Calculated properties

triclinic K$_2$LiInBr$_2$Cl$_4$ (P1)
functional: r2SCAN
density: 2.532 g/cm3
mean NN distance: 2.660 Å
unit-cell parameter a: 6.961 Å
lattice parameter b: 7.069 Å
cell parameter along the c axis: 8.550 Å
mean distance d$_{avg}$ of the 6 nearest atoms from the K site: 3.161 Å

monoclinic Ca$_4$ZnCdAs$_4$ (Cm)
functional: r2SCAN
density: 4.302 g/cm3
mean NN distance: 2.741 Å
unit-cell parameter a: 16.17 Å
lattice parameter b: 4.249 Å
cell parameter along the c axis: 7.169 Å
lattice parameter β (conventional cell): 91.02 °

orthorhombic copper germanium telluride (Imm2)
functional: PBEsol
density: 6.146 g/cm3
mean NN distance: 2.546 Å
unit-cell parameter a: 4.272 Å
lattice parameter b: 12.56 Å
cell parameter along the c axis: 5.866 Å
mean distance d$_{avg}$ of the 4 nearest atoms from the Te site: 2.576 Å
experiment: a = 4.212 Å (X-ray powder diffraction, on the paper's own axes); Cu2GeTe3 (phase not stated): density = 5.92 g/cm³

Ga2BP3 (I-4m2)
functional: r2SCAN
density: 3.926 g/cm3
mean NN distance: 2.200 Å
unit-cell parameter a: 3.607 Å
cell parameter along the c axis: 15.82 Å
mean distance d$_{avg}$ of the 4 nearest atoms from the Ga site: 2.309 Å

monoclinic MgZnCdSe$_2$Te (Cm)
functional: HSE06
density: 4.780 g/cm3
mean NN distance: 2.575 Å
unit-cell parameter a: 22.41 Å
lattice parameter b: 4.289 Å
cell parameter along the c axis: 7.464 Å
lattice parameter β (conventional cell): 109.2 °

HfGe2 (Fddd)
functional: r2SCAN
density: 10.19 g/cm3
mean NN distance: 2.709 Å
unit-cell parameter a: 5.213 Å
lattice parameter b: 8.912 Å
cell parameter along the c axis: 9.082 Å
mean distance d$_{avg}$ of the 10 nearest atoms from the Hf site: 2.889 Å

FeB2 (P6/mmm)
functional: PBEsol
density: 6.080 g/cm3
mean NN distance: 1.901 Å
unit-cell parameter a: 3.035 Å
cell parameter along the c axis: 2.652 Å
mean distance d$_{avg}$ of the 12 nearest atoms from the Fe site: 2.198 Å
experiment: a = 3.045, c = 3.035 Å (diffraction)

tetragonal La$_2$MgO$_2$ (I4/mmm)
functional: r2SCAN
density: 4.535 g/cm3
mean NN distance: 2.667 Å
unit-cell parameter a: 4.192 Å
cell parameter along the c axis: 13.92 Å
mean distance d$_{avg}$ of the 22 nearest atoms from the Mg site: 4.032 Å